Calculated properties

La2TiScO6 in P4/mmm
functional: PET-OMat-S (machine-learned potential)
volume: 13.0 Å³/atom

B4N2AsP in P1, triclinic, -1% uniaxial strain along [001]
functional: GFN1-xTB (tight binding)
volume: 10.2 Å³/atom

AlYSc4N6 in C2/m, monoclinic
functional: r2SCAN
volume: 11.5 Å³/atom

tetragonal WSi2 in I4/mmm, -1.5% uniaxial strain along [100]
functional: PET-OMAD-S (machine-learned potential)
volume: 13.3 Å³/atom
experiment: unstrained WSi2 (I4/mmm): volume = 13.48 Å³/atom (diffraction)

GeC3O8 in C2, monoclinic, +3% biaxial strain in the (001) plane
functional: PBEsol
volume: 9.2 Å³/atom

AgKH2O2 in Amm2, orthorhombic, at 6 GPa
functional: PET-OMat-S (machine-learned potential)
volume: 11.8 Å³/atom

AlGa2Sb3 in P3m1, trigonal
functional: PET-MAD-S 1.6 (machine-learned potential)
volume: 29.1 Å³/atom

InAl6N7 in R-3m, rhombohedral
functional: PET-OMat-S (machine-learned potential)
volume: 9.0 Å³/atom

AlGaSc2N4 in P3m1, trigonal
functional: PET-OMAD-S+D3(BJ) (machine-learned potential)
volume: 12.2 Å³/atom

AlNi3Li4O8 in R-3m, rhombohedral
functional: PBE+U
volume: 8.6 Å³/atom

CoRu in R-3m, rhombohedral
functional: PBEsol
remark: not the ground state
volume: 11.9 Å³/atom

Sn2SSe3 in P-3m1, trigonal, +1% biaxial strain in the (0001) plane
functional: PBE+D3(BJ)
volume: 25.0 Å³/atom

Zr2NiZnAl2 in C2/m, -3% biaxial strain in the (001) plane
functional: PBEsol
volume: 15.9 Å³/atom

Sn2GaInO6 in R3, rhombohedral
functional: PBE
volume: 13.1 Å³/atom

Sc4YN5 in R-3m, rhombohedral, -1.6% biaxial strain in the (10-10) plane
functional: PBEsol
volume: 11.5 Å³/atom

GaInAsSb in Cm, monoclinic, +1% biaxial strain in the (010) plane
functional: PBE
volume: 30.2 Å³/atom